First-principles data

La3ZnSi2 [Pnma]; r²SCAN+rVV10; largest local moment: 0.18 μB; magnetization: 0.07 T; magnitude of the spin polarisation P at the Fermi energy: 67 %
Li3ErI6 [C2]; r²SCAN+rVV10; ε_s: 10.0
Ti₄GeN₃ [P6₃/mmc]; r2SCAN; ρ_ph(300 K) along the best-conducting direction (r2SCAN): 30.17 μΩ-cm
GeMoO₄ [C2/m]; PBEsol; V/N: 10.1 Å^3/atom
Ta3Nb2Ru [Imma]; r2SCAN; net magnetization: 0.00 μ_B/atom
Zn₂SiO₄-III; r2SCAN; κ_ph,a (300 K, r2SCAN BTE): 8.83 W/(m·K); phonon thermal conductivity along b at room temperature from r²SCAN Boltzmann transport calculations: 12.80 W/(m·K); κ_L along c at room temperature (r2SCAN-BTE): 12.75 W/(m·K); r2SCAN BTE mean free path Λ_50 at 50% thermal conductivity accumulation at room temperature: 118.2 nm; average LTC at room temperature excluding isotope scattering, from r2SCAN Boltzmann transport calculations: 11.77 W/(m·K); r2SCAN BTE 4ph share of heat-carrying phonon scattering at room temperature: 8.5 %
GeIBr [P3m1]; HSE06+D3; computed minimum direct band gap: 2.75 eV; computed SOC-corrected band gap: 2.59 eV; volumetric mass density: 4.98 g/cc; formation energy with respect to competing phases: 10 meV atom⁻¹
Ba4Y2Fe2O11 [Pmc21]; r²SCAN+U; shear elastic modulus: 54 GPa; elastic modulus (E): 138 GPa
pyrite-type GeN₂, (100) surface plane; r2SCAN; ionisation energy: 5.17 eV
SrPtIn₄ [Cmcm], (010) surface plane; r2SCAN; surface formation energy: 0.79 J m⁻²
MgCdZn2Te4 [I-42m]; r2SCAN; V/N: 31.4 Å^3/atom
ThCu₂P₂ [P3̄m1]; HSE06; computed minimum direct band gap: 1.10 eV; computed SOC-corrected band gap: 0.52 eV; volumetric mass density: 7.67 g/cc; formation energy with respect to competing phases: -60 meV atom⁻¹
Ba₃MgTa₂O₉ [P3̄m1]; r2SCAN; volumetric mass density: 7.62 g/cc; formation energy with respect to competing phases: -69 meV atom⁻¹; cohesive energy E_c: 6.58 eV/atom [experiment: density = 7.637 g/cm³ (perovskite, theoretical density from lattice constants)]
NaPd2In4 [P4/mmm]; r2SCAN; electrical resistivity due to phonon scattering at room temperature in the direction of highest conductivity (r²SCAN plus any spin-orbit coupling correction): 11.40 μΩ-cm
Ho₂O₃ [C2/m]; r²SCAN+rVV10; formation energy per atom: -3.96 eV/atom [experiment: Ho2O3 (C-type (bcc), Ia-3): formation enthalpy = -3.899 eV/atom (298.15 K)]
LiBeSb [P6₃mc]; r2SCAN; maximum directional lattice thermal conductivity at room temperature from the Boltzmann transport equation with r2SCAN: 10.53 W/(m·K); increase in κ_L from natural abundance to isotopically pure at room temperature in r2SCAN: 1.8 %
Ca2ScRuO6 [P21/c]; r2SCAN; net magnetization: 0.00 μ_B/atom
rock-salt NbN, double counting: following, bands: r2scan, kelvin: 600, wavelength: 633; r²SCAN+DMFT at 600 K with no U on the anions; paramagnetic gap from the DMFT optics calculation: 0.0 eV; DMFT reflectance at 633 nm: 90 %; daylight transmittance at a film thickness of 10 nm from dynamical mean-field theory: 35 % [experiment: NbN (Fm-3m): band gap = 0 eV (a metal, no gap)]
ZnGaAlTe₄ [I4̄]; HSE06; computed band gap: 1.88 eV
K₂Ti₄O₉ [C2/m]; G0W0 from r²SCAN, with spin-orbit coupling where it matters, at 300 K; G0W0 electron density-of-states effective mass: 6.19 mₑ
KSbS₂ [C2/c]; r²SCAN+rVV10; volumetric mass density: 3.26 g/cc; formation energy with respect to competing phases: -24 meV atom⁻¹; cohesive energy E_c: 3.34 eV/atom [experiment: density = 3.26 g/cm³ (monoclinic, X-ray density)]
ZrTaNi₆ [P6̄m2]; r2SCAN; incompressibility: 217 GPa
spinel CdAl2S4 [Fd-3m]; strained cells' stresses (r²SCAN); longitudinal elastic constant supplied to AMSET: 137 GPa
Ba₃O₂Br [P2₁/m]; r2SCAN; formation energy per atom: -2.49 eV/atom